Q: What does r²SCAN give for cubic TlPaO$_3$ (space group No. 221)?
A: The density is 9.57 g cm⁻³, the formation energy with respect to competing phases is -44 meV atom⁻¹ and the energy of cohesion is 6.34 eV atom⁻¹.

Task: estimate the r2SCAN+U result for rhombohedral La$_2$NiCoO$_6$ (space group No. 148).
Answer: largest atomic magnetic moment 1.54 μ_B, net magnetization 0.31 T and energy of the lowest non-ferromagnetic order relative to the ferromagnetic state 50 meV per magnetic atom

Task: estimate the r2SCAN+rVV10 result for cubic La$_3$GaN (space group No. 221).
Answer: magnetic moment per atom 0.00 μB/atom

Q: What does isotropic Eliashberg theory in PBEsol give for rhombohedral CaTi$_4$N$_5$ (space group No. 166)?
A: The isotropic Migdal–Eliashberg critical temperature is 7.6 K.

Q: What does r²SCAN give for Ba2 Cu1 O6 Te1 (space group I4/mmm, no. 139)?
A: The largest atomic magnetic moment is 0.66 μ_B, the net magnetization is 0.00 T and the energy of the lowest non-ferromagnetic order relative to the ferromagnetic state is -26 meV per magnetic atom.

Task: estimate the r²SCAN result for tetragonal MgHfN$_2$ (space group No. 141).
Answer: formation energy per atom -1.68 eV atom⁻¹

In the lab, Cu2ZnSnS4 (I-4) shows a formation enthalpy of -468 kJ/mol, or -0.606 eV per atom (at 298 K, by reaction calorimetry from simple sulphides).
Q: What does r2SCAN+rVV10 give for Cu2ZnSnS4 (space group Pmn21)?
A: The formation energy per atom is -0.57 eV atom⁻¹.

Q: What does r2SCAN+rVV10 give for tetragonal Cd$_2$AsI (space group No. 122)?
A: The magnetic moment per atom is 0.00 μB/atom.

Task: estimate the r2SCAN, of the electrons alone, at long wavelengths result for Bi2UO6 (space group P-3m1).
Answer: Δn 0.028 and optical refractive index 2.653

Task: estimate the HSE06 result for trigonal BiSnSbO$_6$ (space group No. 149).
Answer: calculated E$_g$^dir 3.92 eV, density 7.37 g cm⁻³ and formation energy with respect to competing phases 18 meV atom⁻¹

Task: estimate the r2SCAN+rVV10 result for trigonal NiPo$_2$ (space group No. 164).
Answer: flat-surface solar absorptance 32 %, localised surface plasmon Q factor (−ε$_1$/ε$_2$) for 633 nm light 0.79 and reflectance R at λ = 633 nm 72 %

Q: What does r²SCAN give for SrPdH2 (space group P42/mmc)?
A: The formation energy per atom is -0.57 eV atom⁻¹.

Task: estimate the r²SCAN result for FeGeSe2 (space group Pmn21).
Answer: electron DOS mass 4.98 mₑ, m*$_e$ along the lightest axis 2.02 mₑ, energy separation to the next conduction band at the CBM 0.52 eV, hole density-of-states effective mass 1.14 mₑ, hole effective mass in the lightest direction 0.17 mₑ and energy separation between the highest and second-highest valence bands at the VBM k-point 0.72 eV

Q: What does r2SCAN+D4 give for orthorhombic LuOI (space group No. 63) (remark: without LO-TO splitting)?
A: The maximum zone-center phonon frequency (no LO-TO splitting) is 539 cm^-1.

Task: estimate the r²SCAN result for triclinic Cs3GaWO6 (space group #1) (treated as non-magnetic).
Answer: density 4.66 g cm⁻³ and energy of cohesion 4.91 eV atom⁻¹

Task: estimate the r2SCAN+rVV10 result for orthorhombic Sb$_2$S$_3$ (space group No. 62).
Answer: mean atomic volume 24.7 A^3/atom

Task: estimate the HSE06 result for trigonal Al$_2$TeO$_6$ (space group No. 162).
Answer: calculated energy gap 3.67 eV

Task: estimate the r²SCAN result for orthorhombic Na$_2$BaPt (space group No. 63).
Answer: mean interband contribution to Im ε between 800 and 2500 nm 18.8, average 700–1350 nm optical absorption per particle volume for a small spherical nanoparticle in water 11.0 μm² per μm³ and average 400–700 nm optical absorption per particle volume for a small spherical nanoparticle in water 39.1 μm² per μm³

Task: estimate the PBE result for tetragonal Ti$_7$Ru$_4$Cu$_4$ (space group No. 139).
Answer: density 7.67 g cm⁻³, formation energy with respect to competing phases 4 meV atom⁻¹, energy of cohesion 5.67 eV atom⁻¹ and density of states at the Fermi energy 0.44 per eV per atom

Q: What does r²SCAN give for InAlN2 (space group Pna21)?
A: The maximum thickness-mode coupling k_t² for longitudinal bulk acoustic waves is 4.3 %, the maximum longitudinal piezoelectric strain coefficient is 5.4 pC/N, the maximum longitudinal piezoelectric constant e$_{33}$ is 1.20 C/m2, the max. clamped-film piezoelectric constant e31,f is 0.99 C/m2, the highest longitudinal piezoelectric g constant is 49.4 mV m/N and the (e$_{31}$,f²/ε)_max is 9.5 GPa.

Task: estimate the r2SCAN+rVV10 result for PbZrCl2 (space group P-3m1).
Answer: density 6.25 g cm⁻³, energy of cohesion 4.39 eV atom⁻¹ and density of states at the Fermi energy 0.205 per eV per atom

Q: What does HSE06 with spin-orbit coupling give for Y3InC (space group Pm-3m)?
A: The SOC-included electronic gap at the HSE06 level is 0.00 eV and the HSE06 topological band gap is 0.00 eV.

Q: What does r2SCAN+rVV10 give for monoclinic Ba$_2$BiSb$_2$ (space group No. 12)?
A: The calculated energy gap is 0.00 eV.

Q: What does r2SCAN+rVV10 give for RbCl3 (space group Pnma)?
A: The density is 2.75 g cm⁻³, the formation energy with respect to competing phases is -39 meV atom⁻¹ and the energy of cohesion is 2.49 eV atom⁻¹.